Computed values

SiGe (space group P63/mmc); SevenNet-0 (machine-learned potential); average volume per atom: 21.9 Å^3/atom
Mg₂TiSn₃O₁₀ (space group Cm); SevenNet-l3i5 (machine-learned potential); average volume per atom: 13.1 Å^3/atom
NbWSe₂S₂ (space group Pm); PBE+D3(BJ); average volume per atom: 19.2 Å^3/atom
CuMg₂GaS₄ (space group I4̄2m); DFT-PBEsol; average volume per atom: 20.3 Å^3/atom
VNbO4 (space group I41md); SevenNet-l3i5 (machine-learned potential); average volume per atom: 11.7 Å^3/atom
BiFeO₃ (space group R3c); DFT-PBEsol (remark: not the ground state); average volume per atom: 11.5 Å^3/atom [lab value: volume = 12.47 Å³/atom (295 K, diffraction)]
In2Al3Sb5 (space group R3m); DFT-PBE; average volume per atom: 32.5 Å^3/atom
Cd₂SeS (space group P4̄m2); PET-OMat-S+D3(BJ) (machine-learned potential); average volume per atom: 26.9 Å^3/atom
W2MoSi3Ge3 (space group C2); PET-MAD-S 1.6+D3(BJ) (machine-learned potential); average volume per atom: 13.9 Å^3/atom
WMoTe4 (space group Pmmn); rVV10; average volume per atom: 26.6 Å^3/atom
C (space group R3̄m); DFT (LDA); average volume per atom: 8.7 Å^3/atom [lab value: C (Fd-3m): volume = 5.67 Å³/atom (313 K, diffraction)]
HfW2ZrSi4 (space group Pm); PET-OMat-S (machine-learned potential); average volume per atom: 15.8 Å^3/atom
Li₂Ag₅ (space group C2/m); DFT-PBEsol; average volume per atom: 16.0 Å^3/atom
Ag₃NbS₄ (space group P4̄3m); DFT-PBEsol; average volume per atom: 26.0 Å^3/atom
Sr₂OS (space group R3̄m); DFT-PBE; average volume per atom: 22.4 Å^3/atom
geikielite (MgTiO₃) (space group R3̄); rigid-ion Morse (force field); average volume per atom: 10.6 Å^3/atom [lab value: volume = 10.25 Å³/atom (diffraction)]
LuS (space group P6₃/mmc); DFT-PBEsol; average volume per atom: 19.1 Å^3/atom [lab value: LuS (Fm-3m): volume = 18.85 Å³/atom (diffraction)]
MgHgSi2O6 (space group R3); DFT-PBEsol; average volume per atom: 9.9 Å^3/atom
Ti₄V₄Mn₄FeCo₃ (space group I4mm); SevenNet-0 (machine-learned potential); average volume per atom: 12.4 Å^3/atom
Pt₂CuZn (space group Fm3̄m); DFT-PBEsol; average volume per atom: 13.5 Å^3/atom
TaWCN (space group Cm); DFT-PBEsol; average volume per atom: 10.5 Å^3/atom
In2TeSe (space group P4/mmm); SevenNet-0 (machine-learned potential); average volume per atom: 28.8 Å^3/atom
Ga4SbAs3 (space group P-43m); DFT-PBE (remark: doubtful); average volume per atom: 25.5 Å^3/atom
TaNb₃P₃N (space group Pm); DFT-PBEsol; average volume per atom: 14.3 Å^3/atom